First-principles data

Task: estimate the PBEsol result for Nb3 Te4 Zr2 (Cm, monoclinic).
Answer: E_f -0.65 eV per atom

Task: estimate the HSE06 result for Fe1 Hf2 In1 (P4/mmm, tetragonal) (remark: doubtful: it includes the strain energy of another functional's geometry).
Answer: E_f -0.09 eV per atom

Q: What does MACE-MPA-0 (machine-learned potential) give for Co1 Ta5 (P4/mmm, tetragonal)?
A: The E_f is -0.04 eV per atom.

Task: estimate the PBEsol result for Co1 Hf1 Nb1 Si2 (I-4m2, tetragonal).
Answer: E_f -0.24 eV per atom

Q: What does MS1 give for Ag2 Ba1 S2 Se1 Te1 Ti1 (P1, triclinic)?
A: The E_f is -1.00 eV per atom.

Q: What does PET-OMAD-S (machine-learned potential) give for Mo2GaC MAX phase?
A: The E_f is -0.19 eV per atom.

Q: What does r2SCAN give for Hg2Zn2S3Se (R3m)?
A: The E_f is -0.53 eV per atom.

Q: What does PBEsol give for Cs2 I6 Mo1 (P-3m1, trigonal)?
A: The E_f is -1.00 eV per atom.

Q: What does r2SCAN give for SrBa2PbTe4 (P2/m)?
A: The E_f is -1.68 eV per atom.

Q: What does HSE06 give for Ag1 Cu1 I4 Mg1 (Ama2, orthorhombic)?
A: The E_f is -0.79 eV per atom.

Task: estimate the MS-PBEl result for As2 Bi3 Ga7 Sb2 (R3m, rhombohedral) (remark: doubtful: it includes the strain energy of another functional's geometry).
Answer: E_f -0.08 eV per atom

Task: estimate the r2SCAN result for Sn5ZnSe3Te3 (P3m1).
Answer: E_f -0.18 eV per atom

In the lab, TiSb (P63/mmc) shows a formation enthalpy of -126.6 kJ/mol (powder, 298 K, high-temperature direct synthesis calorimetry).
Q: What does TM give for titanium monoantimonide (P2_13, cubic)?
A: The E_f is -0.65 eV per atom.

Task: estimate the AM05 result for Fe1 O6 Sn2 Zn1 (R3, rhombohedral) (remark: doubtful: it includes the strain energy of another functional's geometry).
Answer: E_f -1.44 eV per atom

Task: estimate the PBEsol result for F6 Fe1 Pd1 (R-3, rhombohedral).
Answer: E_f -1.65 eV per atom

Task: estimate the OFR2 result for Mg1 Sr4 Te5 (I4/mmm, tetragonal) (remark: doubtful: it includes the strain energy of another functional's geometry).
Answer: E_f -1.63 eV per atom

Q: What does HSE06 give for Ba1 O6 Pb5 (C2/m, monoclinic)?
A: The E_f is -1.17 eV per atom.

Q: What does r2SCAN give for Ba2IrZnSe6 (Fm-3m)?
A: The E_f is -0.90 eV per atom.

Task: estimate the SOGGA result for S2 Sc2 Te1 (P-3m1, trigonal).
Answer: E_f -1.60 eV per atom

Task: estimate the PBEsol result for Cu4 N12 O1 P6 (I-43m, cubic).
Answer: E_f -0.23 eV per atom

Task: estimate the r2SCAN result for Co5 W1 (Cmmm, orthorhombic) (remark: doubtful: it includes the strain energy of another functional's geometry).
Answer: E_f 0.15 eV per atom

Task: estimate the PBEsol result for In2 Se3 Sn3 Te3 (C2/m, monoclinic).
Answer: E_f -0.31 eV per atom

Q: What does r2SCAN+D3(BJ) give for MnNbS4 (P2/m)?
A: The E_f is -1.01 eV per atom.

Task: estimate the WC result for Co3 Mn2 Si1 (P6_3/mmc, hexagonal) (remark: doubtful: it includes the strain energy of another functional's geometry).
Answer: E_f -0.13 eV per atom